Simulation summary

MgNi2P in No. 62 by DFT (PBEsol) -> volume 12.4 Å³ per atom
Mn2Fe5 in No. 166, +1.5% [0001] uniaxial strain by MEAM (force field) -> volume 12.0 Å³ per atom
TiO2 in No. 154 by rigid-ion Morse (force field) -> volume 19.2 Å³ per atom; vs expt.: TiO2 (P42/mnm): volume 10.41 Å³/atom (diffraction)
SC16 GaAs, at 1 gigapascals by Tersoff (force field) -> volume 20.6 Å³ per atom; vs expt.: GaAs (F-43m) at ambient pressure: volume 22.59 Å³/atom (diffraction)
Al4Se3S in No. 156 by DFT-LDA -> volume 23.2 Å³ per atom
PbGe5 in C2/m, -1.5% uniaxial strain along [100] by PET-MAD-S 1.6 (machine-learned potential) -> volume 25.7 Å³ per atom
In2Al2N3Sb in No. 156, biaxially strained by -3% in the (0001) plane by r2SCAN+D3(BJ) -> volume 15.5 Å³ per atom
TiTaRu2 in P4/mmm by r2SCAN meta-GGA -> volume 15.1 Å³ per atom
Co2NiPtGe2Si2 in No. 107 by MACE-MPA-0 (machine-learned potential) -> volume 13.1 Å³ per atom
α-KHF2 in No. 140 by MACE-MPA-0 (machine-learned potential) -> volume 14.4 Å³ per atom; vs expt.: volume 13.68 Å³/atom (diffraction)
Sn3GeSe8 in No. 12 by PBE+D3(BJ) -> volume 24.7 Å³ per atom
TiRu3Al6 in No. 38, biaxially strained by +2% in the (010) plane by DFT (PBEsol) -> volume 14.4 Å³ per atom